Calculations on ZnGeO₃ ilmenite with QSGW yield a computed smallest direct gap of 6.246 eV.
With MVS, we obtain for Ga₄Te₃Se (space group Pm, no. 6) (+3% shear deformation between [100] and [010]) a computed smallest direct gap of 1.494 eV.
With HSE06, we obtain for Be₂Sn₂PAs₃ (space group C2, no. 5) (+1.5% (001) biaxial strain) a computed smallest direct gap of 1.534 eV, an energy relative to the unstrained cell of 4.312 meV/atom and a mean in-plane stress, positive in tension of 2.106 GPa.
With BLYP, we obtain for NaClF (space group I4/mmm) a computed smallest direct gap of 1.929 eV.
With HSE06, we obtain for Y₄Se₃O₄ (space group Amm2, no. 38) (remark: doubtful: the k-mesh, or the interpolation on it, may be too coarse) a computed smallest direct gap of 1.936 eV.
As measured, AlN (F-43m) has a smallest direct gap of 5.93 eV (film, spectroscopic ellipsometry). With HSE06, we obtain for AlN (space group F-43m) (-1% uniaxial strain along [110]) a computed smallest direct gap of 5.596 eV, an energy relative to the unstrained cell of 1.148 meV/atom and a uniaxial stress, positive in tension of -3.471 GPa.
Calculations on CdHgZn₃S₅ (space group Imm2, no. 44) (in the CdHgZn₃Se₅ lattice) with PBEsol yield a computed smallest direct gap of 0.663 eV.
When CuGaS1.5Se0.5 (alloy, I-42d) is measured, the band gap is 2.29 eV (experimental value quoted from Samanta). Calculations on Cu₂Ga₂S₃Se (space group Cm, no. 8) with r²SCAN+rVV10 yield a computed smallest direct gap of 0.654 eV.
With LDA, we obtain for Sc₃AsS₂Se₄ (space group Cm, no. 8) (uniaxial strain ∥ [010]: +0.75%) a computed smallest direct gap of 0.917 eV.
Calculations on MgPbC₄N₄S₄ (space group I4̄, no. 82) (in the MgHgC₄N₄S₄ lattice) with r²SCAN0 yield a computed smallest direct gap of 4.336 eV.
With r2SCAN, we obtain for NaZnAs (space group P6₃mc, no. 186) a computed smallest direct gap of 0.795 eV.
Calculations on NbIrPb (space group F-43m) with HSE06 yield a computed smallest direct gap of 1.944 eV and a hole mass (harmonic mean over directions) of 0.649 m_e.
As measured, N2 (Pa-3) has an optical gap of 8.5 eV (film, 6 K, VUV absorption). With HSE06+D3(BJ), we obtain for N (space group Immm, no. 71) (at 6 GPa) a computed smallest direct gap of 8.889 eV.
Calculations on Sn2PtS3Se3 (space group Cm) with DD-RSH-CAM yield a computed smallest direct gap of 1.933 eV.
Calculations on TaRuAs (space group F-43m) (on the lattice of VRuAs) with MS2 yield a computed smallest direct gap of 1.817 eV.
When unstrained Ta2O5 (Amm2) is measured, the band gap is 4.0 eV (powder, diffuse reflectance). Calculations on Ta₂O₅ (space group Cmmm, no. 65) (+2.4% (100) biaxial strain) with HSE06 yield a computed smallest direct gap of 4.129 eV, an energy relative to the unstrained cell of 24.95 meV/atom and a mean in-plane stress, positive in tension of 11.61 GPa.
With HSE06, we obtain for NaLi₂AcP₂ (space group P3̄m1, no. 164) a computed smallest direct gap of 1.851 eV.
With evGW@r²SCAN, we obtain for RbBiSTe (space group R3m, no. 160) a computed smallest direct gap of 2.365 eV.
With DD-PBE0, we obtain for CsNaTe (space group P6̄m2, no. 187) a computed smallest direct gap of 2.993 eV.
With SCAN, we obtain for Li₂Be₂PSb (space group P4mm, no. 99) (in the Li₂Be₂PAs lattice) a computed smallest direct gap of 1.093 eV.
With MN15-L, we obtain for Ga₂Al₂P₃As (space group Pmm2, no. 25) a computed smallest direct gap of 1.855 eV.
With HSE06, we obtain for RbKLi2Se2 (space group P4mm) a computed smallest direct gap of 3.429 eV.
Calculations on ZnTiF₆ (space group Fm3̄m, no. 225) (+1.5% (001) biaxial strain) with LDA yield a computed smallest direct gap of 4.255 eV.
Calculations on In₂SSeTe (space group P2₁/m, no. 11) with HSE06+D3(BJ) yield a computed smallest direct gap of 0.559 eV.
With PBEsol, we obtain for Nb₂FeNiSn₂ (space group I4̄2d, no. 122) a computed smallest direct gap of 0.848 eV.
With r2SCAN, we obtain for Mg2V2O7 (space group C2/m) (-1.5% biaxial strain in the (100) plane, other dimensions held) a computed smallest direct gap of 3.140 eV.
With r2SCAN, we obtain for Na₂YBiTe₃Se (space group Pm, no. 6) (-1% (010) biaxial strain) a computed smallest direct gap of 2.014 eV.
Calculations on ZrSiC₂ (space group P3m1, no. 156) (ε_biax = +2.4% in the (0001) plane, all other strains zero) with HSE06 yield a computed smallest direct gap of 1.684 eV.
Calculations on CsNa2P (space group R3m) with SCAN0 yield a computed smallest direct gap of 1.380 eV.
With r²SCANh+SOC, we obtain for Au2Al2Se3Te (space group C2) a computed smallest direct gap of 1.918 eV.
Calculations on Hf2ZrSiO8 (space group I-42m) (on the lattice of Hf2ZrGeO8) with HISS yield a computed smallest direct gap of 6.739 eV.
Calculations on Li₂GaBTe₄ (space group I4̄, no. 82) with PBEsol0 yield a computed smallest direct gap of 3.142 eV.